Calculated properties

Experimentally, TiO (P-62m) has a = 4.994, c = 2.877 Å (single crystal, X-ray diffraction). Experimentally, TiO (phase not stated) has a density of 4.958 g/cm³ (298 K).
Task: estimate the LDA result for TiO (P-62m).
Answer: lattice constant a 4.923 Å, lattice constant c 2.812 Å, density 5.391 g/cm³, mean distance to the nearest neighbour 1.985 Å and shortest distance between two atoms 1.945 Å

Q: What does PBEsol give for Au(Ni) (site 1 of 2) in Ni-Fe compound Ni3Fe (No. 139) (1 out of 24)?
A: The lattice constant a is 3.509 Å, the lattice constant c is 7.034 Å, the mean distance from the doped site to its 12 nearest neighbours is 2.552 Å and the change in volume per atom is 2.140 %.

Q: What does PBE give for Fe2CoNiB2 (iron cobalt nickel boride) (No. 42)?
A: The lattice constant a is 4.201 Å, the lattice constant b is 7.021 Å, the lattice constant c is 7.227 Å, the density is 7.819 g/cm³, the mean distance to the nearest neighbour is 2.134 Å and the shortest distance between two atoms is 2.100 Å.

Task: estimate the PBEsol result for KRbSn2O3 (potassium rubidium tin oxide) (No. 166).
Answer: lattice constant a 6.048 Å and lattice constant c 14.65 Å